## AlB2-type zirconium boride, under +1.5% shear between [0001] and [1-100]
GGA-PBEsol results
remark: without LO-TO splitting
top zone-centre optical mode: 784 1/cm

## Cd1 Sb2 Sr2 (Cmc2_1, No. 36), +1% [001] uniaxial strain, lateral dimensions fixed
GGA-PBEsol results
remark: without LO-TO splitting
top zone-centre optical mode: 151 1/cm

## Al5Sb3As2 (Cm), +0.75% biaxial strain in the (001) plane
GGA-PBEsol results
remark: without LO-TO splitting
top zone-centre optical mode: 339 1/cm

## Cu2 Mo1 Ni1 (P4mm, No. 99)
LDA results
remark: without LO-TO splitting
top zone-centre optical mode: 296 1/cm

## Ba2 Li2 S5 Zr1 (C2/m, No. 12)
GGA-PBEsol results
remark: without LO-TO splitting
top zone-centre optical mode: 458 1/cm

## ScGe2InSeS4 (Cm)
GGA-PBEsol results
remark: without LO-TO splitting
top zone-centre optical mode: 290 1/cm

## S1 Sc2 Se1 (P6_3/mmc, No. 194)
MACE-MPA-0 (machine-learned potential) results
remark: without LO-TO splitting
top zone-centre optical mode: 304 1/cm

## In1 Li1 P1 (P-3m1, No. 164)
GGA-PBEsol results
remark: without LO-TO splitting
top zone-centre optical mode: 370 1/cm

## Co2 Sc1 Sn1 (Fm-3m, No. 225)
GGA-PBEsol results
remark: without LO-TO splitting
top zone-centre optical mode: 266 1/cm

## HfCrAg (P4/nmm), on the lattice of HfNbAg
r²SCAN results
remark: without LO-TO splitting
top zone-centre optical mode: 266 1/cm

## CdHgZn2Te4 (Cm)
PET-OMat-S (machine-learned potential) results
remark: without LO-TO splitting
top zone-centre optical mode: 166 1/cm

## Al5Ni (P4/mmm)
PET-OMat-S (machine-learned potential) results
remark: without LO-TO splitting
top zone-centre optical mode: 299 1/cm

## Cs1 H2 I4 Na1 (I422, No. 97)
HSE06 results
remark: without LO-TO splitting
top zone-centre optical mode: 675 1/cm

## As2 Rh2 Sr1 (P3_221, No. 154)
GGA-PBEsol results
remark: without LO-TO splitting
top zone-centre optical mode: 326 1/cm

## In2Al5P3Bi4 (R3m), on the lattice of In2Al5P3Sb4
SevenNet-0 (machine-learned potential) results
remark: without LO-TO splitting
top zone-centre optical mode: 469 1/cm

## NaCl-type gallium monotelluride, -3% [111] uniaxial strain, lateral dimensions fixed
HISS+SOC results
remark: without LO-TO splitting
top zone-centre optical mode: 82 1/cm
measured: unstrained GaTe (C2/m): highest zone-centre phonon 284 cm⁻¹ (Raman scattering)

## Ba2 O5 Sc2 (C2/m, No. 12)
GGA-PBEsol results
remark: without LO-TO splitting
top zone-centre optical mode: 606 1/cm

## 2H-YCuO2
PET-OMat-S+D3(BJ) (machine-learned potential) results
remark: without LO-TO splitting
top zone-centre optical mode: 725 1/cm

## Mn1 O1 Zr3 (Pm-3m, No. 221), -2% axial strain in the [110] direction
r²SCAN results
remark: without LO-TO splitting
top zone-centre optical mode: 535 1/cm

## Hg1 S6 Zn5 (P3m1, No. 156)
r²SCAN results
remark: without LO-TO splitting
top zone-centre optical mode: 341 1/cm

## Cu1 Ni1 Rh1 Si1 (F-43m, No. 216)
PET-OMat-S (machine-learned potential) results
remark: without LO-TO splitting
top zone-centre optical mode: 265 1/cm

## As1 Cu3 S4 (P-43m, No. 215), (111) biaxial strain, ε = +2%
GGA-PBEsol results
remark: without LO-TO splitting
top zone-centre optical mode: 320 1/cm

## Hf2WNi (P4/mmm)
r²SCAN results
remark: without LO-TO splitting
top zone-centre optical mode: 168 1/cm

## N4 Ta2 Ti1 Zr1 (P3m1, No. 156)
GGA-PBEsol results
remark: without LO-TO splitting
top zone-centre optical mode: 677 1/cm

## BaRh3B2 (P6/mmm), +2% biaxial strain in the (0001) plane
HSE06 results
remark: without LO-TO splitting
top zone-centre optical mode: 548 1/cm

## AgCuIn2S4 (I-42m)
SevenNet-l3i5 (machine-learned potential) results
remark: without LO-TO splitting
top zone-centre optical mode: 293 1/cm

## C15 TiCo2 (Fd-3m), +3.6% shear strain between [001] and [110]
HSE06 results
remark: without LO-TO splitting
top zone-centre optical mode: 391 1/cm

## carbon (R-3m, No. 166), +2.4% axial strain in the [0001] direction
r2SCAN+rVV10 results
remark: doubtful: the k-mesh, or the interpolation on it, may be too coarse; without LO-TO splitting
top zone-centre optical mode: 1612 1/cm
measured: unstrained C (diamond, Fd-3m): highest zone-centre phonon 1332.3 cm⁻¹ (triply degenerate, only first-order mode, Raman)

## Ga4 Se1 Te3 (P3m1, No. 156), under +2.25% shear between [0001] and [11-20]
rVV10 results
remark: without LO-TO splitting
top zone-centre optical mode: 270 1/cm

## GeS2 (P21/c), on the lattice of SiS2
LDA results
remark: without LO-TO splitting
top zone-centre optical mode: 428 1/cm

## Cl1 P1 S1 (P3m1, No. 156)
r2SCAN+D3(BJ) results
remark: without LO-TO splitting
top zone-centre optical mode: 443 1/cm

## MnAl3 (Pm-3m), at 12 GPa
r²SCAN results
remark: without LO-TO splitting
top zone-centre optical mode: 440 1/cm